Simulation summary

When Ba3MgNb2O9 (barium magnesium niobate) [P-3m1, trigonal] is calculated with G₀W₀@r²SCAN (with r²SCAN's spin-orbit coupling added), the calculated lowest direct G₀W₀ quasiparticle gap including SOC is 4.87 eV and the calculated E_g,dir − E_g (G0W0+SOC) is 0.20 eV.
When the (100) surface of TmRh3B [Pm-3m] is calculated with r2SCAN, the surface energy γ is 2.25 J m-2.
We ran r2SCAN on LaCoGeN [P4/nmm, tetragonal] and found that its rigidity modulus is 73 GPa and its tensile modulus is 187 GPa.
When Ru2VSi [Fm-3m, cubic] is calculated with r2SCAN, the V/N is 12.8 Å³ per atom.
We ran r²SCAN+rVV10 on Rb2InGe4As7 [Cm, monoclinic] and found that its V/N is 27.6 Å³ per atom.
We ran HSE06 on Ca5Ti2N6 [C2/c, monoclinic] and found that its calculated E_gap is 2.79 eV.
When the (111) surface of In2Ru2O7 [Fd-3m] is calculated with r2SCAN (remark: may be polar), the surface energy γ is 1.27 J m-2.
When Ti6Ni16Si7 [Fm-3m] is calculated with r2SCAN, the rigidity modulus is 116 GPa and the tensile modulus is 295 GPa.
When the (110) surface of LuRh3C [Pm-3m] is calculated with r²SCAN+rVV10, the surface energy γ is 2.46 J m-2.
Experiment gives SrTiO3 (perovskite, Pm-3m) a density of 5.12 g/cm³ (from unit-cell volume). We ran r2SCAN on SrTiO3 (strontium titanate) [P6_3/mmc, hexagonal] and found that its crystallographic density D_x is 4.94 g/cm³, its energy relative to the most stable decomposition products is 46 meV atom⁻¹ and its energy of cohesion is 6.40 eV/atom.
When Zr3Cu3O [Fd-3m, cubic] is calculated with r2SCAN, the crystallographic density D_x is 7.71 g/cm³, the energy relative to the most stable decomposition products is 52 meV atom⁻¹, the energy of cohesion is 5.43 eV/atom and the DOS(E_F) is 0.74 per eV per atom.
We ran r2SCAN on YGe64 [P-43m] and found that its incompressibility is 62 GPa.
As measured, Bi2W2O9 (Pbcn) has a volume of 13.41 Å³/atom (298 K, diffraction). We ran r2SCAN on Aurivillius-phase Bi2W2O9 [Pbcn, orthorhombic] and found that its V/N is 13.6 Å³ per atom.
When NaMnCl4 [C2/c, monoclinic] is calculated with r²SCAN+rVV10, the calculated E_gap is 1.50 eV.
When α-cerium dicarbide is calculated with r2SCAN, the net spin moment is 0.00 μB per atom.
When minrecordite (CaZn(CO3)2) is calculated with HSE06, the calculated minimum direct band gap is 7.14 eV.
When Cu2ZnSiTe2S2 [C2, monoclinic] (carriers: holes) is calculated with HSE06, the smallest principal hole effective mass (HSE06) is 0.23 m_e, the HSE06-calculated hole mass m_h along the highest-mass direction is 1.63 m_e, the assured DOS mass m_d* for holes from HSE06 is 0.55 m_e, the HSE06 hole complexity factor is 1.8, the assured valence-band Fermi surface complexity factor N_v*K* from HSE06 is 1.3 and the HSE06 minimum direct VB1–VB2 splitting near the VBM is 0.21 eV.
We ran r2SCAN on Zn3Sn4VP16O48 [P2, monoclinic] and found that its incompressibility is 25 GPa.
When Lu4Hf3O12 [P-1] is calculated with r2SCAN, the formation enthalpy is -3.85 eV/atom.
When NiGa31Sb24As8 [Cm] is calculated with r²SCAN+rVV10, the V/N is 26.7 Å³ per atom.
When the As_i defect in PrTeI [Pmmn, orthorhombic] is calculated with the study of a defect (r²SCAN+rVV10, against HSE06's band edges), the defect formation energy at mid-gap under the most favorable growth conditions is 1.95 eV and the interstitial formation energy at mid-gap (elemental reference) is 1.71 eV.
When Cu2GeTeS2(110) [Cc, monoclinic] is calculated with r2SCAN, the surface energy γ is 0.40 J m-2.
When CaSn4Te5 [R-3m, rhombohedral] is calculated with r2SCAN, the crystallographic density D_x is 5.86 g/cm³, the energy relative to the most stable decomposition products is 22 meV atom⁻¹ and the energy of cohesion is 3.21 eV/atom.
When the (0001) surface of Bi(N3)3 (bismuth triazide) [R-3, rhombohedral] is calculated with band alignment in G0W0 (on r²SCAN's bands), the G₀W₀ ionisation potential (IP) is 8.42 eV and the depth of the G0W0 conduction band minimum below the vacuum level at the most stable surface is 4.05 eV.